Calculated properties

Within MACE-MPA-0 (machine-learned potential), rhombohedral WY$_{6}$O$_{12}$ [R-3] (+1% [0001] uniaxial strain) is found to have an atomic volume of 14.1 A^3/atom. In the lab, unstrained WY6O12 (R-3) shows a volume of 13.45 Å³/atom (diffraction).
Within WC, orthorhombic LiK$_{2}$P [Cmcm] is found to have an atomic volume of 28.1 A^3/atom.
Within PBEsol, monoclinic Sn$_{2}$Co$_{4}$Y$_{2}$La [C2/m] is found to have an atomic volume of 19.1 A^3/atom.
Within PET-OMat-S (machine-learned potential), HfNbCrN3 [C2/c] is found to have an atomic volume of 10.6 A^3/atom.
Within MACE-MPA-0 (machine-learned potential), orthorhombic cobalt digermanide [Cmce] (under biaxial strain of +1.5% in the (100) plane) is found to have an atomic volume of 14.9 A^3/atom.
tetragonal ZnMg$_{2}$O$_{3}$ [I4/mmm] was studied in LDA, where its atomic volume equals 9.3 A^3/atom.
Within SevenNet-0 (machine-learned potential), CNb2 [P-3m1] is found to have an atomic volume of 14.3 A^3/atom.
Within Stillinger-Weber (force field), monoclinic Cd$_{4}$Te$_{2}$SSe [Cm] is found to have an atomic volume of 29.9 A^3/atom.
orthorhombic CH$_{4}$N$_{2}$Te [P2$_{1}$2$_{1}$2] (under 0.5 GPa pressure) was studied in HSE06+D3, where its atomic volume equals 13.4 A^3/atom.
Within HSEsol, tetragonal TiSr$_{3}$GeO$_{7}$ [I4mm] is found to have an atomic volume of 12.2 A^3/atom.
As2 Cs1 Mg3 P1 Zn1 [Pmm2, orthorhombic] was studied in PET-OMat-S (machine-learned potential), where its atomic volume equals 26.0 A^3/atom.
Within PBEsol, tetragonal AgZr$_{2}$ [I4/mmm] is found to have an atomic volume of 20.5 A^3/atom. As measured, it has a volume of 21.08 Å³/atom (diffraction).
Within N12, rhombohedral Al$_{3}$NiNb$_{2}$ [R-3m] is found to have an atomic volume of 14.4 A^3/atom.
triclinic FeMo$_{2}$Te$_{4}$ [P-1] was studied in r2SCAN, where its atomic volume equals 25.0 A^3/atom.
orthorhombic HfScNO$_{2}$ [I2$_{1}$2$_{1}$2$_{1}$] (under biaxial strain of -1% in the (001) plane) was studied in r2SCAN, where its atomic volume equals 12.0 A^3/atom.
tetragonal Bi$_{2}$MgO$_{6}$ [P-42$_{1}$m] was studied in PBEsol, where its atomic volume equals 13.2 A^3/atom.